Calculated properties

Task: estimate the GGA-PBEsol result for AlCu (space group P4/mmm) ((001) biaxial strain, ε∥ = +1.5%).
Answer: unit-cell parameter a 2.860 angstrom and lattice constant c 3.170 angstrom

Task: estimate the GGA-PBEsol result for Si6CN7 (space group Pm) (middle pair).
Answer: unit-cell parameter a 7.697 angstrom, lattice constant b 5.832 angstrom, lattice constant c 7.726 angstrom and shortest C–C distance 4.020 angstrom

Q: What does GGA-PBEsol give for NaSi (space group C2/c)?
A: The unit-cell parameter a is 11.95 angstrom, the lattice constant b is 6.410 angstrom and the lattice constant c is 10.93 angstrom.
Experiment gives NaSi (C2/c) a = 12.16, b = 6.55, c = 11.14 Å (powder XRD, on the paper's own axes).

Task: estimate the GGA-PBE result for TeS3 (space group Im-3m).
Answer: unit-cell parameter a 5.519 angstrom, density ρ 4.421 g/cm3, mean NN distance 2.759 angstrom and minimum interatomic distance 2.759 angstrom